First-principles data

According to PBEsol, RuB [P-6m2] has a density of states within about 0.2 eV of the Fermi energy of 0.269 states/eV per atom, an average electron speed at the Fermi level of 6.717 10⁵ m/s, a direction-averaged Drude plasma frequency of 5.881 eV, an in-plane Drude plasma frequency of 6.704 eV, a ħω_p,c of 3.724 eV and a bulk resistivity × MFP, directional mean of 10.44 10⁻¹⁶ Ω m².
According to PBEsol, ZnInF₆ [R3̄, #148] has a lowest ω_opt(Γ) (< 0 if imaginary) of 95.02 cm⁻¹.
At the PBEsol level, kesterite Cu2ZnGeS4 [I-4] (-3% biaxial strain in the (110) plane) shows a calculated minimum direct band gap of 0.694 eV. When unstrained Cu2ZnGeS4 (kesterite, I-4) is measured, the band gap is 1.85 eV (direct).
At the r2SCAN level, TaVMn [Imma, #74] shows a calculated VBM–CBM gap of 0.00 eV.
According to BEEF-vdW, Y₃Ni₂Au [P4/mmm, #123] has a volume of 21.0 Å³ per atom.
At the LDA level, ordered Ga₀.₅Al₀.₅N [P3m1, #156] (-2.4% biaxial strain in the (10-10) plane) shows a calculated VBM–CBM gap of 3.17 eV.
According to r2SCAN+rVV10, MgZrNi2 [Immm] has a density of states within about 0.4 eV of the Fermi energy of 0.712 states/eV per atom.
According to MS1, Sr₄Te₃ [R3̄m, #166] (+2% uniaxial strain along [11-20]) has a strain-induced change in total energy of 1.713 meV per atom and a longitudinal stress in uniaxial tension (+) or compression (−) of 0.707 GPa.
According to r2SCAN, Zr₂Ta₂Pt [I4/mmm, #139] has a theoretical density of 12.91 g/cm^3, a mean distance to the closest neighbouring atom of 2.865 angstrom, an a-axis length of 3.384 angstrom, a unit cell dimension c of 16.61 angstrom and an average Pt-site bond length (8 nearest neighbors) of 2.896 angstrom.
According to HSE06, ZrO₂ [Pbca, #61] (on the lattice of SnO2) has a calculated minimum direct band gap of 5.593 eV. Experiment gives unstrained ZrO2 (monoclinic, P21/c) a smallest direct gap of 5.3 eV (electron energy loss spectroscopy).
At the MS1 level, Ta₂PdSi₂ [Immm, #71] shows a volume of 14.9 Å³ per atom.
According to WC, Pt₂Cu₃Ni₃ [Fmmm, #69] has a calculated VBM–CBM gap of 0.00 eV.